| Compound | Symmetry | Case | Theory | Remark | Result | lab value |
|---|---|---|---|---|---|---|
| cerussite (PbCO3) | Pnma | - | PET-OMat (a learned potential that was trained on PBE), at its own relaxed structure and not DFT's | - | ΔEf -1.39 eV/atom | formation enthalpy -699.2 kJ/mol (cerussite, 298.15 K) |
| ilmenite cobalt(II) titanate | - | using the r2SCAN+U-optimized structure | G0W0 from r2SCAN+U with spin-orbit coupling | - | computed electronic band gap 3.27 eV | band gap 2.36 eV (powder, UV-vis absorption) |
| ZrIrSn | P-62c, #190 | - | rev-vdW-DF2 | - | average volume per atom 19.1 A^3/atom | ZrIrSn (P-62m): volume 18.88 Å³/atom (diffraction) |
| LiCu3TiS4 | P-43m, #215 | - | DFT-r2SCAN | - | ΔEf -0.97 eV/atom | - |
| ThOTe | P4/nmm | on the r2SCAN structure | PBEsol-1/2 | it relaxed far from the starting structure | computed min. direct gap 1.62 eV | optical gap 1.45 eV (at an unstated temperature, by optical absorption, on a single crystal) |
| cesium hexaiodostannate (Cs2SnI6) | Fm-3m, #225 | - | optB86b-vdW | - | computed electronic band gap 0.00 eV | - |
| sodium triborate (NaB3O5) | P21/c, #14 | - | HSE06+D3 | - | unit cell dimension a 8.867 angstrom; b lattice parameter 11.038 angstrom; c 12.029 angstrom; beta 90.07 ° | - |
| trirutile cobalt tantalate | - | - | BLYP | - | m_spin(Co) 2.49 μB | - |
| A15 V3Sn | Pm-3n, #223 | - | r2SCAN0 | - | computed min. direct gap 0.94 eV | - |
| AlB2-type TiB2 | P6/mmm | - | PET-MAD, Reuss's bound at 300 K, on a structure that the potential relaxed and DFT didn't | - | compression modulus 185 GPa | bulk modulus 247.5 GPa |
| wurtzite InN | P63mc | - | RPBE | without LO-TO splitting | highest Γ-point phonon frequency 525 cm⁻¹ | InN (F-43m): highest zone-centre phonon 457 cm⁻¹ (film, Raman scattering) |
| bcc niobium metal | - | - | DFT-r2SCAN | - | elastic stiffness constant C33 253 GPa; elastic stiffness constant C44 12.1 GPa; elastic stiffness constant C66 12.1 GPa | C44 28.73 GPa (bcc, single crystal, 300 K) |